Computed values

Within PBE+U, Cu$_{9}$EuSn$_{4}$ (No. 140) is found to have a maximum local spin moment of 6.730 μ_B.

Within rev-vdW-DF2, Br$_{2}$I$_{2}$OW (No. 2) (P$\bar{1}$-ordered, unlike-pair fraction 57%) is found to have an energy per atom referenced to the C2/m atomic arrangement of 5.615 meV atom⁻¹.

Within SevenNet-0 (machine-learned potential), AgLaO2 (R-3m) is found to have a mean atomic volume of 20 Å³/atom.

Pd2BiTe3 (P-3m1) was studied in HSE, where its mean atomic volume equals 25 Å³/atom.

SrMg2Ag4 (I4/mmm) (+3% uniaxial strain along [110], other dimensions held) was studied in LDA (remark: doubtful), where its mean density of states in a window of roughly ±0.2 eV centred on E$_{F}$ equals 0.336 states/eV per atom.

O$_{3}$SiSn (No. 13) was studied in r²SCAN, where its mean atomic volume equals 15 Å³/atom.

InNi$_{3}$Pd$_{3}$Sn (No. 6) (biaxial ε$_{∥}$ = +2%, (010) plane) was studied in vdW-DF2, where its calculated electronic band gap equals 0.0 eV.

Ge2SSe (Pmn21) was studied in GW (G0W0 from PBE), where its calculated electronic band gap equals 1.3 eV. In the lab, Ge2SSe (alloy, Pnma) shows a band gap of 1.38 eV (polarised absorption and photoreflectance).

Within r²SCAN, Al$_{7}$Mn$_{2}$Ni$_{2}$ (No. 12) (remark: doubtful: the cells may be in different spin or electronic states, so their differences needn't come from the stated change) is found to have a mean atomic volume of 13 Å³/atom.

Within r²SCAN, C$_{4}$Nb$_{2}$TaW (No. 160) is found to have a density of 11.31 g/cm^3, an average nearest-neighbor distance ⟨d$_{NN}$⟩ of 2.208 Å, a unit cell dimension a of 3.145 Å, a c lattice constant of 30.77 Å and a Ta-site bond length averaged over the 6 nearest neighbours of 2.219 Å.

Mo$_{2}$Ti$_{2}$V (No. 166) (at 6 GPa) was studied in LDA, where its mean density of states in a window of roughly ±0.2 eV centred on E$_{F}$ equals 1.253 states/eV per atom.

Within GGA-PBEsol, YPb2 (I41/amd) is found to have a calculated electronic band gap of 0.0 eV.

Within r²SCAN, AgC$_{4}$CuN$_{6}$ (No. 38) (biaxial ε$_{∥}$ = -1%, (001) plane) is found to have a calculated electronic band gap of 2.6 eV.

Ba$_{2}$SrTe$_{4}$Y (No. 10) was studied in r²SCAN, where its Ba-site bond length averaged over the 6 nearest neighbours equals 3.480 Å.

V2GaB (P63/mmc) (on the lattice of V2GaC) was studied in r²SCAN, where its mean density of states in a window of roughly ±0.2 eV centred on E$_{F}$ equals 0.311 states/eV per atom, its VRH shear modulus G equals 126.8 GPa, its polycrystalline Young's modulus (Hill) equals 315.9 GPa, its C$_{11}$ equals 344.9 GPa, its C$_{12}$ equals 130.8 GPa and its C$_{13}$ equals 140.7 GPa.

S$_{2}$Zr (No. 186) (biaxial ε$_{∥}$ = +0.5%, (0001) plane) was studied in MACE-MPA-0+D3(BJ) (machine-learned potential), where its strain energy per atom equals 0.593 meV atom⁻¹ and its average in-plane stress (tensile positive) equals 0.836 GPa.